| Formula | Symmetry | Case | Theory | Remark | Result | lab value |
|---|---|---|---|---|---|---|
| α-Cr | - | - | GGA-PBE | doubtful | mean atomic volume 11.6 Å³/atom | volume = 11.99 Å³/atom (diffraction) |
| bct C | I4/mmm | neutral point defect V<sub>C</sub>, 32-atom supercell, elemental reference states | GGA-PBE | doubtful: it includes the strain energy of another functional's geometry | E<sub>f</sub> 6.03 eV | C (graphite, P63/mmc): vacancy formation energy = 7 eV (experimental estimate) |
| InS | P6<sub>3</sub>/mmc | - | PBE+D3(BJ) | - | computed band-gap energy 0.81 eV | InS (Pnnm): band gap = 1.9 eV (single crystal, 300 K, optical measurements) |
| MgTe | - | film with its surfaces parallel to the (10-10) planes, approximately 12 Å thick, with S on the outermost Te sites | PBE+D3+SOC | - | E<sub>vac</sub> − E<sub>CBM</sub> 3.22 eV | - |